KMoAsCl2 [P-6m2], on the lattice of KTiAsCl2 / LDA / net magnetization 0.24 μ_B/atom
beta-Mn2V2O7 [C2/m] / GGA-PBE / net magnetization 0.91 μ_B/atom
PtMn3 [Pm-3m] / rVV10 (remark: not the ground state) / net magnetization 0.54 μ_B/atom
CoNiAl2 [P2/m], +0.75% biaxial strain in the (010) plane / GGA-PBE / net magnetization 0.21 μ_B/atom
Fe6PdNi [P4/mmm], -4.5% biaxial strain in the (001) plane, other dimensions held / optB88-vdW / net magnetization 1.85 μ_B/atom
MgCuO2 [Amm2], on the lattice of MgSnO2 / PBE+D3(BJ) / net magnetization 0.16 μ_B/atom
CrPCl, atomically thin sheet, +3% uniaxial strain in its plane, at right angles to a shortest lattice vector, other dimensions held / GGA-PBEsol / net magnetization 0.67 μ_B/atom
pyrophanite (MnTiO3) [R-3], +2% uniaxial strain along [0001] / PW91 / net magnetization 0.00 μ_B/atom
full-Heusler VCo2Sn / GGA-PBE / net magnetization 0.75 μ_B/atom [lab value: saturation moment per atom 0.302 μB (L2_1 Heusler)]
VO [R-3m], +1% uniaxial strain along [0001] / PBE+U / net magnetization 0.00 μ_B/atom
tetrataenite (NiFe) / LDA / net magnetization 1.57 μ_B/atom [lab value: NiFe (alloy, Fm-3m): saturation moment per atom 1.64 μB (magnetic induction)]
Sr2Mg2NiF10 [C2/m] / PBE+U / net magnetization 0.13 μ_B/atom
Sr2WVO6 [Fm-3m] / r²SCAN / net magnetization 0.00 μ_B/atom
Sr3Ni10O17 [C2/m] / r²SCAN / net magnetization 0.11 μ_B/atom
Cr2PAs [P-6m2], at 6 GPa / GGA-PBEsol / net magnetization 0.95 μ_B/atom
MnFeNi6 [P4/mmm] / LDA / net magnetization 1.12 μ_B/atom